First-principles data

simple cubic As
functional: r2SCAN meta-GGA
energy of formation: 0.16 eV/atom
measured: As (γ, yellow, cubic): formation enthalpy 3.5 kcal/mol, or 0.152 eV/atom (298 K)

defect chalcopyrite ZnGa2Se4 [I-4]
functional: HSE06 hybrid DFT
computed band gap: 2.57 eV
measured: band gap 2.2 eV (defect chalcopyrite, 298 K, approximate)

SiO2: α-quartz with 2 N and 1 O added, structure f19abd
functional: PBEsol
energy from the start: -1.17 eV

LaLiSb(331) surface [F4̄3m, cubic]
functional: r2SCAN meta-GGA
surface energy: 0.48 J/m2

P₅S₂Si₈ [C2/m, monoclinic]
functional: r2SCAN meta-GGA
density: 1.76 g/cm³
cohesive energy: 4.23 eV/atom

BO₃Tl [C2/c, monoclinic]
functional: r²SCAN+rVV10
volume: 10.8 Å³/atom

BaI₃Na [R3̄, rhombohedral]
functional: r²SCAN+rVV10
energy of formation: -1.77 eV/atom

BO₃Sc [C2/c, monoclinic]
functional: G₀W₀@r²SCAN
least direct gap by G0W0 from r2SCAN: 7.38 eV
excess of the least direct gap over the band gap by G0W0 from r2SCAN: 0.06 eV

CaPRu [P4/nmm, tetragonal]
functional: r2SCAN meta-GGA
computed band gap: 0.00 eV

Al₄C₃ [Fd3̄m, cubic]
functional: r2SCAN meta-GGA
energy above competing phases: 14 meV/atom

YI3 [Cmcm]
functional: optB86b-vdW
energy of formation: -1.42 eV/atom
measured: YI3 (R-3): formation enthalpy -615.2 kJ/mol (298 K, solution calorimetry in 4 N HX)

Bi₂NiRh(101̄1) surface [P3̄m1, trigonal], alternative termination, non-spin-polarized
functional: r2SCAN meta-GGA
surface energy: 0.96 J/m2

CuI containing 10^15 Li atoms/cm³, grown at 200 °C and anion richness 0.8 (0 = anion-poor, 1 = anion-rich)
functional: HSE (33% exact exchange) with PBEsol spin-orbit shift
acceptor level: 0.150 eV

Au₅CsSn₄(0001) surface [P3̄m1, trigonal]
functional: DFT (PBE)
work function: 1.28 eV

Pd₂Pt₅Rh₂Te₈ [Cm, monoclinic]
functional: r²SCAN+rVV10
density: 10.64 g/cm³
energy above competing phases: 63 meV/atom
cohesive energy: 4.50 eV/atom
states at Fermi level: 0.50 per eV per atom

AlO₆Y₃ [Cmc2₁, orthorhombic]
functional: r2SCAN meta-GGA
energy of formation: -3.74 eV/atom

KO₄SrTa [I4mm, tetragonal]
functional: r2SCAN meta-GGA
energy of formation: -2.98 eV/atom

BaScSb [I4/mmm]
functional: r²SCAN+rVV10
volume: 32.6 Å³/atom

F₇PbTa [P2₁, monoclinic]
functional: r2SCAN meta-GGA
energy of formation: -3.23 eV/atom

isolated Sb atom in bulk Ir at a temperature of 800 °C
functional: PBEsol energies in the five-frequency model
activation energy of the solute's diffusion: 4.05 eV

LiBa2CaH7 [P1]
functional: r2SCAN meta-GGA
volume: 16.2 Å³/atom

CsPt₄Ra [F4̄3m, cubic]
functional: r²SCAN+rVV10
volume: 21.6 Å³/atom

Ga₅Yb(116) surface [I4/mmm, tetragonal]
functional: r²SCAN+rVV10
surface energy: 0.92 J/m2

ScAlO3 perovskite [Pnma], compare: mixture
functional: DFT (PBE)
volume in PBE: 9.54 Å³ per atom
formation energy in PBE: -3.232 eV per atom
measured: volume 9.30 Å³/atom (293 K, diffraction)